We ran r2SCAN, from the elastic constants on H1 N1 Si1 (space group #45) and found that its polycrystalline longitudinal sound velocity is 5.69 km/s, its polycrystalline transverse sound velocity is 3.83 km/s and its elastic Debye temperature is 301 K.

We ran DFT-HSE06 on potassium trifluoroberyllate (space group #19) and found that its calculated electronic band gap is 9.40 eV.

When CsCl-type CaHg (space group #221) is calculated with DFT-PBE, the formation enthalpy is -0.57 eV per atom. As measured, CaHg (Pm-3m) has a formation enthalpy of -114 kJ/mol (298 K, Knudsen effusion mass spectrometry).

We ran DFT-r2SCAN on Fe2 K1 Rb1 S4 (space group #5) and found that its magnetic moment per atom is 0.00 μB/atom.

When CsCu2Br3 (space group Cmcm) is calculated with DFT-r2SCAN, the atomic volume is 29.4 Å^3/atom. As measured, it has a volume of 29.52 Å³/atom (diffraction).

We ran DFT-r2SCAN on B2 Ca1 Mn2 (space group #139) and found that its formation enthalpy is -0.18 eV per atom.

We ran DFT-r2SCAN on Ga1 O6 Ra2 Sb1 (space group #225) and found that its calculated direct band gap is 0.65 eV.

When manganese metagermanate (space group #70) is calculated with r2SCAN+U, the maximum local magnetic moment is 4.15 Bohr magnetons, the net magnetization is 0.00 T and the E(lowest non-FM order) − E(FM) is -64.4 meV per magnetic atom. Experimentally, MnGeO3 (orthopyroxene (enstatite type), Pbca) has an ordered moment of 4.27 μB (for Mn, 1.1 K, second Mn sublattice, neutron diffraction).

We ran DFT-PBE on Br2 C1 Dy2 (space group #164) and found that its formation enthalpy is -1.31 eV per atom.

When Ge1 Mo1 Zr1 (space group #189) is calculated with DFT-r2SCAN, the negative of the reaction energy for F₂ uptake is 9.29 eV per molecule and the relative mass taken up as F₂ in the first step is 29.3 %.

We ran r2SCAN+rVV10 on K1 O4 Os1 (space group #88) and found that its formation enthalpy is -1.41 eV per atom.

We ran DFT-r2SCAN on As1 Ni1 P1 Pa2 (space group #194) and found that its current spin polarization (I_maj − I_min)/(I_maj + I_min) is 0.0 %.

When Cs2 Cu1 Sb1 (space group #84) is calculated with DFT-HSE06, the calculated direct band gap is 1.82 eV.

When Li2CoH5 (space group Cmcm) is calculated with DFT-PBE, the magnetic moment per atom is 0.00 μB/atom.

When NaSbTeSe (space group Cc) is calculated with HSE06+D3, the magnetic moment per atom is 0.00 μB/atom.

We ran r2SCAN+rVV10 on Cd2Mn3O8 (space group C2/m) and found that its atomic volume is 11.1 Å^3/atom. Measurements on it find a volume of 11.22 Å³/atom (diffraction).

We ran r2SCAN+U on Co4 K1 O5 (space group #12) and found that its atomic volume is 10.7 Å^3/atom.

We ran DFT-r2SCAN on Gd1 N5 Y1 Zr3 (space group #160) and found that its atomic volume is 13.1 Å^3/atom.

We ran r2SCAN+U+rVV10 on MnAsO₄·H₂O (space group #15) and found that its magnetic moment per atom is 0.00 μB/atom.

When As3 La3 Sb2 Sc1 (space group #193) is calculated with DFT-r2SCAN, the mass density is 6.49 g/cm3, the energy above the convex hull of competing phases is 90 meV per atom, the E_coh per atom is 4.71 eV per atom and the DOS at EF is 0.29 per eV per atom.

When K2NbCl6 (space group P4/mnc) is calculated with DFT-r2SCAN, the formation enthalpy is -1.91 eV per atom. As measured, K2NbCl6 (Fm-3m) has a formation enthalpy of -1594 kJ/mol.

When Nb5 Se4 (space group #87) is calculated with DFT-r2SCAN, the atomic volume is 18.9 Å^3/atom.

When Eu1 H1 Rh1 Si1 (space group #129) is calculated with DFT-r2SCAN, the calculated electronic band gap is 0.00 eV.

When titanium(III) oxyfluoride (space group #109) is calculated with DFT-r2SCAN, the mass density is 3.65 g/cm3, the energy above the convex hull of competing phases is 134 meV per atom, the E_coh per atom is 6.05 eV per atom and the DOS at EF is 0.17 per eV per atom. In the lab, TiOF (rutile, P42/mnm) shows a density of 4.22 g/cm³ (X-ray density, X-ray cell).